{"compound": "ClFPb", "space_group": "F-43m, cubic", "experimental value": "ClFPb (P4/nmm): band gap 5.2 eV (single crystal, reflection spectroscopy)", "method": "GW (G0W0 from PBEsol)", "calculated band gap [eV]": 5.15}
{"compound": "ordered In0.2Al0.8P0.5Sb0.5", "space_group": "Cm, monoclinic", "system": "uniaxial strain ∥ [010]: +4.5%, transverse dimensions constant", "method": "HSE06@PBE", "calculated band gap [eV]": 1.26}
{"compound": "HfO5W", "space_group": "Pm, monoclinic", "method": "DFT (PBE)", "calculated band gap [eV]": 0.47}
{"compound": "TaVMoSi6", "space_group": "P2", "system": "+1.2% biaxial strain in the (001) plane", "method": "AM05", "calculated band gap [eV]": 0.00}
{"compound": "ferroelectric NNaO2", "experimental value": "optical gap 3.22 eV (77 K, optical absorption onset)", "method": "DFT (PBEsol)", "calculated band gap [eV]": 2.39}
{"compound": "ordered Ga0.5Al0.5Sb", "space_group": "P-4m2, tetragonal", "system": "-2% isotropic strain within the (001) plane", "method": "HSE06@PBE", "calculated band gap [eV]": 0.87}
{"compound": "ordered Ba0.5Sr0.5TiO3", "space_group": "Amm2, orthorhombic", "experimental value": "Ba0.5Sr0.5TiO3 (alloy, Pm-3m): optical gap 3.96 eV (film)", "method": "PBE0", "calculated band gap [eV]": 4.31}
{"compound": "AlBN2", "space_group": "P3m1, trigonal", "method": "HSEsol", "calculated band gap [eV]": 2.85}